Mo3Pd in #221 was studied in SCAN, where its volume equals 15 Å³/atom.
Within RPBE, Ba2YNbO6 in #225 is found to have a volume of 16 Å³/atom. In experiments on it, the volume is 14.99 Å³/atom (diffraction).
Sn7GeO8 in Cm was studied in DFT-LDA, where its volume equals 16 Å³/atom.
Hf3SnS8 in #164 ((0001) biaxial strain, ε = +3%) was studied in SevenNet-l3i5+D3(BJ) (machine-learned potential), where its volume equals 23 Å³/atom.
Within revPBE, CsO in Immm is found to have a volume of 30 Å³/atom. In the lab, CsO (Immm) shows a volume of 26.11 Å³/atom (diffraction).
In4NAs2Sb in #25 was studied in r²SCAN, where its volume equals 26 Å³/atom.
Na2LiAlF6 in #225 was studied in r²SCAN, where its volume equals 11 Å³/atom. Experimentally, Na2LiAlF6 (P21/c) has a volume of 10.63 Å³/atom (293 K, diffraction).
Within PET-OMat-S (machine-learned potential), MoRu2Ni2Al4 in #156 is found to have a volume of 16 Å³/atom.